YAsTe3 (P21/m) | r2SCAN+rVV10 | compression modulus 28 GPa
(111) dinickel boride surface (I4/mcm), spin-unpolarized | RPBE | work function 4.74 eV
orthorhombic gadolinium aluminate | HSE06 | calculated electronic band gap 6.83 eV; vs measured: optical gap 7.08 eV (host exciton energy)
Bi15Zr16SbO56 (R-3m) | r²SCAN | average volume per atom 14.3 A^3/atom